Calculated properties

Formula  Space group  Case  Method  Remark  Result  expt.
MoSeTe  Pm  Sb-on-Te substitution (site 3 of 4), 25% Sb-doped  r2SCAN+D3(BJ)  doubtful: two programs disagree under rev-vdW-DF2  lattice parameter a 6.119 Å; b 3.327 Å; c-axis lattice parameter 13.59 Å; ΔV/V (per-atom volumes) -1.130 %  -
In3Ga3P2Sb4  P2  Pb-on-In substitution (next to 4 Sb), 1 in every 6 substituted  DFT (PBE)  -  lattice parameter a 6.268 Å; b 6.302 Å; c-axis lattice parameter 9.736 Å; average distance from the dopant site to its 4 nearest neighbors 2.918 Å; ΔV/V (per-atom volumes) 1.525 %  -
L21 Co2MnSi  -  -  DFT (PBEsol)  -  lattice parameter a 5.560 Å; mass density 7.762 g/cm3; average nearest-neighbor distance ⟨dNN⟩ 2.408 Å; minimum nearest-neighbour distance 2.408 Å  a = 5.66 Å (polycrystal, 295 K, X-ray diffraction)
wurtzite GaN  P63mc  C substituting for N, 1 in 18  DFT (PBE)  -  lattice parameter a 3.224 Å; c-axis lattice parameter 5.273 Å; average distance from the dopant site to its 4 nearest neighbors 1.979 Å; ΔV/V (per-atom volumes) 0.651 %  -
KYF4  R-3m  Na-on-K substitution, 1 in every 4 substituted  DFT (PBE)  -  lattice parameter a 4.011 Å; c-axis lattice parameter 20.62 Å; average distance from the dopant site to its 6 nearest neighbors 2.486 Å; ΔV/V (per-atom volumes) -3.170 %  -
Cs2FeCdC6N6  Fm-3m  -  DFT (PBE)  -  lattice parameter a 10.81 Å  -
W2CoAl5  P4/mmm  Cd-on-Al substitution (next to 8 Al and 4 W), 1 in every 20 substituted  DFT (PBEsol)  -  lattice parameter a 3.759 Å; c-axis lattice parameter 8.176 Å; average distance from the dopant site to its 12 nearest neighbors 2.825 Å; ΔV/V (per-atom volumes) 1.223 %  -
Fe2CoPd  P4/mmm  Ga-on-Fe substitution, 1 in every 16 substituted  DFT (PBEsol)  -  lattice parameter a 2.698 Å; c-axis lattice parameter 6.679 Å; average distance from the dopant site to its 13 nearest neighbors 2.645 Å; ΔV/V (per-atom volumes) 0.374 %  -
ordered In0.5Ga0.25Al0.25As0.5P0.5  P1  Pb-on-In substitution (site 1 of 4), 1 in every 8 substituted  DFT (PBEsol)  -  lattice parameter a 4.095 Å; b 7.127 Å; c-axis lattice parameter 14.15 Å; average distance from the dopant site to its 4 nearest neighbors 2.692 Å; ΔV/V (per-atom volumes) 1.440 %  -
ScAlO3  C2/m  -  DFT (PBEsol)  -  lattice parameter a 12.59 Å; b 3.116 Å; c-axis lattice parameter 5.840 Å; mass density 3.551 g/cm3; average nearest-neighbor distance ⟨dNN⟩ 1.829 Å; cell angle beta (conventional cell) 101.8 °  ScAlO3 (perovskite, Pnma): density = 4.28 g/cm³
PtSTe  P3m1  -  PBE+D3(BJ)  -  lattice parameter a 3.834 Å; c-axis lattice parameter 4.720 Å; mass density 9.803 g/cm3; average nearest-neighbor distance ⟨dNN⟩ 2.543 Å; mean layer spacing 4.720 Å  -
defect chalcopyrite CdGa2Se4  -  -  DFT (PBE)  -  lattice parameter a 5.869 Å; c-axis lattice parameter 10.98 Å; mass density 4.986 g/cm3; average nearest-neighbor distance ⟨dNN⟩ 2.489 Å; avg. distance from Ga to its 4 NNs 2.456 Å  a = 5.743, c = 10.73 Å (defect chalcopyrite, 298 K), density = 5.32 g/cm³ (defect chalcopyrite)
B4N3As  Pmm2  -  r2SCAN meta-GGA  -  lattice parameter a 2.775 Å; b 5.630 Å; c-axis lattice parameter 3.911 Å  -
YSc4N5  I4/m  -  DFT (PBE)  -  lattice parameter a 7.271 Å; c-axis lattice parameter 4.618 Å; mass density 4.609 g/cm3; average nearest-neighbor distance ⟨dNN⟩ 2.234 Å; minimum nearest-neighbour distance 2.216 Å  -
Pt3NiS4  Pmmm  -  DFT (PBE)  -  lattice parameter a 3.436 Å; b 6.049 Å; c-axis lattice parameter 7.053 Å; mass density 8.746 g/cm3; average nearest-neighbor distance ⟨dNN⟩ 2.287 Å; minimum nearest-neighbour distance 2.248 Å  -
RuCuAl2  Cmme  -  DFT (PBEsol)  -  lattice parameter a 5.068 Å; b 8.138 Å; c-axis lattice parameter 5.117 Å; mass density 6.879 g/cm3; average nearest-neighbor distance ⟨dNN⟩ 2.537 Å; minimum nearest-neighbour distance 2.534 Å  -